According to DFT (PBE), α-Ta has a bulk modulus B of 204 GPa. When it is measured, the bulk modulus is 200 GPa (bcc). At the DFT (PBEsol) level, a sheet of W₃SSe₅ (remark: doubtful) shows an electron affinity χ of 3.40 eV. At the DFT (PBEsol) level, Nb₈Ni₂SnSi (P422) shows a mean atomic volume of 16.4 Å³/atom. According to DFT (PBEsol), a sheet of WSe₂ (+0.5% in-plane biaxial strain) has an ionization potential (IP) of 5.16 eV. At the DFT (PBEsol) level, RhSn (P213) (+0.5% uniaxial strain along [110]) (remark: doubtful: the pseudopotential, basis or grid may have caused an error) shows a mean atomic volume of 17.8 Å³/atom. As measured, unstrained RhSn (P213) has a volume of 16.92 Å³/atom (diffraction). According to DFT (PBE), Sr₂InSbN₄ (C2/m) (+0.75% isotropic strain within the (001) plane) has a lattice parameter a of 11.87 angstrom, a unit-cell parameter b of 3.484 angstrom, a lattice parameter c of 5.937 angstrom, a mass per unit volume of 6.447 g/cc, a mean nearest-neighbor separation of 2.339 angstrom and a minimum first-shell distance around In of 2.362 angstrom. At the DFT-LDA level, MgZn3O4 (P3m1) shows an orientationally averaged effective hole mass (harmonic average) of 0.615 mₑ. According to rev-vdW-DF2, hexagonal Pd₂Si has a mean atomic volume of 14.4 Å³/atom. In experiments on Pd2Si (P-62m), the volume is 13.94 Å³/atom (diffraction). According to DFT (PBEsol), SrHf5 (P2/m) (+1.5% uniaxial strain along [010]) has a mean atomic volume of 24.2 Å³/atom. At the r2SCAN meta-GGA level, ZrHf₃Si₈ (Cm) shows an average DOS within approximately ±0.4 eV of the Fermi level of 0.222 states/eV per atom. According to DFT (PBE), LiI (Fm-3m) (under 3 GPa pressure) has a lattice parameter a of 5.793 angstrom, a mass per unit volume of 4.573 g/cc, a mean nearest-neighbor separation of 2.896 angstrom, a minimum first-shell distance around I of 2.896 angstrom, a distance from iodine to the furthest atom in its first coordination sphere of 2.896 angstrom and a ΔV/V0 of -10.93 %. Experiment gives LiI (Fm-3m) at ambient pressure a density of 4.061 g/cm³ (single crystal, 298 K). Experiment gives LiI (NaCl structure, Fm-3m) at ambient pressure a = 6.023 Å (298 K). At the r2SCAN meta-GGA level, Mo₃Ga (Cmmm) shows a heat of formation of 0.00 eV atom⁻¹. When Mo3Ga (Pm-3n) is measured, the formation enthalpy is -0.172 eV/atom (powder, high-temperature direct synthesis calorimetry).